DFT results

tetragonal BiSc4Te3 (bismuth scandium telluride) (I4/mmm) / r2SCAN+rVV10 / shear modulus G 36 GPa / Young's modulus of elasticity 92 GPa
rhombohedral Bi2CuFeO6 (bismuth copper iron oxide) (R3) / r2SCAN+U / theoretical density 8.69 g/cc / signed distance to the hull of all other phases (positive above) 63 meV/atom
ZnAlON (Pmc21) / r2SCAN / theoretical density 4.61 g/cc / signed distance to the hull of all other phases (positive above) -10 meV/atom / E_coh per atom 4.87 eV per atom
tetragonal lead zirconate titanate 50/50 (Pb2ZrTiO6) (I4mm) / an optimally tuned hybrid (PBE-based, with a spin-orbit correction) / computed difference between the minimum direct gap and the fundamental gap with the optimally tuned hybrid functional 0.44 eV
orthorhombic InAsSe (Pnma) / r2SCAN+rVV10 / atomic volume 26.8 Å3/atom
tetragonal CaLa2Te4 (calcium lanthanum telluride) (I-42d) / HSE06 / magnetic moment per atom 0.00 μB per atom
cubic LaRhTe (lanthanum rhodium telluride) (F-43m) / r2SCAN / bulk elastic modulus 92 GPa
monoclinic Th2C2Sb (C2/c) / r2SCAN / formation energy -0.73 eV per atom
MnP-type iron(III) phosphide (Pnma) / r2SCAN / bulk elastic modulus 170 GPa; vs observed: bulk modulus 205 GPa (MnP-type orthorhombic, high-pressure diffraction)
CdGa2O4 (Imma) / r2SCAN / atomic volume 11.4 Å3/atom
tetragonal Sr3Fe2O7 (strontium iron oxide) (I4/mmm) / r2SCAN / theoretical density 5.49 g/cc / signed distance to the hull of all other phases (positive above) 0 meV/atom / E_coh per atom 5.31 eV per atom / DOS at the Fermi level 0.12 per eV per atom
trigonal NdOsI (neodymium osmium iodide) (P-3m1) / vdW-DF-cx (remark: 4f moments left out) / magnetic moment per atom 0.00 μB per atom
antiperovskite Ti3InC (Pm-3m) / r2SCAN / shear modulus G 98 GPa / Young's modulus of elasticity 244 GPa
AgAlTe2 (I-42d), light: 520, lifetime: 1, gap: HSE06, bands: semilocal, shift: 0.34 / HSE06, with r2SCAN's spin-orbit correction and a shift set by hand (remark: with an input set by hand) / computed cell absorber Eg 2.27 eV; vs observed: band gap 2.27 eV
hexagonal V2GeC (P63/mmc) / r2SCAN / formation energy -0.54 eV per atom
spinel cadmium indium oxide (Fd-3m) / the RPA on formation and cohesion (on r2SCAN's orbitals) (remark: from fcc In) / RPA-calculated E_form -1.71 eV per atom
rhombohedral NaInSe2 (sodium indium selenide) (R-3m) / the RPA on a second structure type (on r2SCAN's orbitals) / RPA relative energy of the chalcopyrite phase 24 meV/atom / magnitude of the RPA energy difference from the chalcopyrite phase 24 meV/atom
rhombohedral BiScTe3 (bismuth scandium telluride) (R3m), (01-18)-oriented surface / r2SCAN+rVV10 / surface energy γ 0.47 J m⁻²
orthorhombic magnesium orthovanadate (Mg3V2O8) (Cmce) / r2SCAN / bulk elastic modulus 120 GPa
monoclinic Sr3RuO6 (strontium ruthenium oxide) (P21/c) / r2SCAN / computed energy gap 0.00 eV
orthorhombic GdCoGa2 intermetallic (Cmcm) / r2SCAN (remark: the magnetic order is undecided) / maximum on-site magnetic moment 7.13 Bohr magnetons / μ0M 1.22 T / modulus of the electron spin polarization P(EF) 23 %
cubic Ga4Bi3As (gallium bismuth arsenide) (P-43m) / r2SCAN+rVV10 / formation energy -0.06 eV per atom
O3-potassium chromium disulfide / r2SCAN+rVV10 (remark: the magnetic order is undecided) / maximum on-site magnetic moment 2.83 Bohr magnetons / μ0M 0.43 T / energy advantage of parallel spin alignment over the best alternative arrangement 0.0 meV per magnetic atom; vs observed: ordered moment 3.04 μB (for Cr, powder neutron diffraction)
nickeline (nickel monoarsenide), (11-24)-oriented surface, non-spin-polarized / r2SCAN / electron work function 4.92 eV